First-principles data

[HSE06+D3] C22H14N2 [P2_1/c, no. 14], under 1 GPa: longest C–neighbour distance in the first coordination sphere = 1.444 angstrom, volumetric change = -5.741 %
[DFT (LDA)] Cs2NaVI6 [P-3m1, no. 164] (remark: doubtful: it includes the strain energy of another functional's geometry): enthalpy of formation = -1.35 eV per atom
[HISS+SOC] C4H4N6O5 [P2_1/c, no. 14]: CBM effective mass = 2.01 m0
[DFT (LDA)] NbV4Au5 [P4/mmm, no. 123]: density of states N(E) averaged over approximately EF ± 0.2 eV = 1.201 states/eV per atom
[DFT-r2SCAN] Cd4Ga6O12S [I-43m, no. 217]: V/N = 16.2 A^3/atom
[DFT-r2SCAN] TiAu6Ag [C2/m, no. 12]: density of states N(E) averaged over approximately EF ± 0.2 eV = 0.473 states/eV per atom
[DFT-PBEsol] Mg2Co2Sn [P4/mbm, no. 127]: aggregate shear-wave velocity VS = 2.605 km s⁻¹, Debye temperature derived from elastic moduli = 342.8 K
[DFT (LDA)] NbV7C8 [P3m1]: enthalpy of formation = 0.02 eV per atom
[HSE06+D3] monoclinic benzene (C6H6) [P2_1/c, no. 14], under 4 GPa: computed band-gap energy = 4.89 eV
[rVV10] β-oxygen: maximum atom-resolved spin moment = 0.644 μB
[DFT-r2SCAN] Cr2TaZrC4 [P2/m, no. 10] (remark: not the ground state): density of states N(E) averaged over approximately EF ± 0.2 eV = 0.346 states/eV per atom, spin polarization near the Fermi level = 56.59 %, Hill-averaged shear modulus GH = 181.9 GPa, Hill-averaged Young's modulus = 439.1 GPa, maximum atom-resolved spin moment = 2.314 μB, Poisson's ratio (Hill) = 0.207
[DFT-PBEsol] wolframite nickel tungsten oxide, (010) biaxial strain, ε = -1% (remark: doubtful): hole effective mass mh* harmonically averaged over directions = 1.020 m0
[PET-OMat-S (machine-learned potential)] InPd6Te [P4/mmm]: Hill-averaged shear modulus GH = 33.68 GPa, Hill-averaged Young's modulus = 93.42 GPa, elastic tensor component C11 = 168.1 GPa, elastic tensor component C12 = 124.5 GPa, elastic tensor component C13 = 121.3 GPa, elastic tensor component C33 = 168.2 GPa
[TASK] fcc Ar [Fm-3m], at 8 GPa: CBM effective mass = 0.60 m0; vs observed: Ar (solid, Fm-3m) at ambient pressure: electron mass 0.45 m_e (from Wannier series of CH3I impurity, impurity exciton spectra)
[DFT-HSE06] Gd2AgZn [P4/mmm, no. 123], (001) biaxial strain, ε = +1%: computed band-gap energy = 0.00 eV
[MS-PBEl] ordered Hf0.5Ti0.5S1.5Se0.5 [Cm, no. 8] (remark: doubtful: it includes the strain energy of another functional's geometry): enthalpy of formation = -1.37 eV per atom
[DFT-PBEsol] ordered Hf0.5Ti0.5MoSi4 [P2, no. 3]: computed band-gap energy = 0.00 eV
[DFT-r2SCAN] FeIr2Zn [R-3m, no. 166], two-up, two-down spin sequence: net magnetic moment μ = 0.00 μB/atom
[DFT-PBEsol] AlB2-type chromium diboride [P6/mmm, no. 191], (0001) biaxial strain, ε = +1.5%: V/N = 7.4 A^3/atom; vs observed: unstrained CrB2 (P6/mmm): volume 7.82 Å³/atom (diffraction)
[DFT-PBEsol] W3Ru4Ti [I4/mmm, no. 139]: density of states N(E) averaged over approximately EF ± 0.2 eV = 0.846 states/eV per atom, Hill-averaged shear modulus GH = 93.09 GPa, Hill-averaged Young's modulus = 252.9 GPa, elastic tensor component C11 = 382.3 GPa, elastic tensor component C12 = 231.6 GPa, elastic tensor component C13 = 263.9 GPa
[MACE-MPA-0 (machine-learned potential)] NaSrCoH6 [F-43m, no. 216]: V/N = 10.7 A^3/atom
[PBE0] 3C-carborundum: computed band-gap energy = 3.06 eV; vs observed: band gap 2.39 eV (3C)
[PET-MAD-S 1.6 (machine-learned potential)] potassium tetrathioarsenate (K3AsS4) [I-43m, no. 217]: wavenumber of the lowest-lying optical phonon at the Brillouin zone centre (negative if imaginary) = 61.41 cm^-1
[PET-MAD-S 1.6 (machine-learned potential)] CaAgPb2 [P4/nmm]: enthalpy of formation = -0.32 eV per atom